First-principles data

| compound | space group | expt. | theory | result |
|---|---|---|---|---|
| Cs<sub>2</sub>LiInCl<sub>6</sub> | R-3m | a = 7.318, c = 36.24 Å (diffraction) | r²SCAN | calculated density 3.536 g/cm^3; mean nearest-neighbour (NN) spacing 2.762 Å; unit cell dimension a 7.336 Å; c 36.29 Å; average of the 6 shortest interatomic distances from the In site 2.529 Å |
| rock-salt LiCl | Fm-3m | static permittivity 11.12 (NaCl structure, 75 K) | r²SCAN | static relative permittivity 12.2 |